DFT results

trigonal NbTa₄HfC₆ in P3m1; PET-MAD-S 1.6 (machine-learned potential); volume: 11 Å³ per atom
tetragonal Ti₂CaBaO₆ in P4/mmm, P4/mmm order with 67% unlike pairs; r2SCAN; volume: 12 Å³ per atom
trigonal ZnHgSTe in P3m1, -0.75% biaxial strain in the (0001) plane; PET-OMat-S (machine-learned potential); volume: 28 Å³ per atom
Si2CGe in P3m1; GFN1-xTB (tight binding); volume: 18 Å³ per atom
monoclinic W₄S₄Se₃Te in Pm; r²SCAN+rVV10; volume: 20 Å³ per atom
orthorhombic TiHf₂N₃ in Immm; PBE; volume: 11 Å³ per atom
CuGaCr4S8 in F-43m, +1% uniaxial strain along [111]; PBE; volume: 18 Å³ per atom
Sn3N4 in P31c; PET-OMat-S (machine-learned potential); volume: 17 Å³ per atom
orthorhombic GaInPAs in Pmm2, +1.5% biaxial strain in the (001) plane; MACE-MPA-0+D3(BJ) (machine-learned potential); volume: 25 Å³ per atom
SnSi3Ge4 in R3m; SevenNet-0 (machine-learned potential); volume: 24 Å³ per atom
IrNi3Cu2Al4 in P3m1; AM05; volume: 14 Å³ per atom
B2 nickel monoaluminide in Pm-3m, +1% uniaxial strain along [111]; EAM (force field); volume: 11 Å³ per atom; vs experimental value: unstrained NiAl (Pm-3m): volume = 11.96 Å³/atom (diffraction)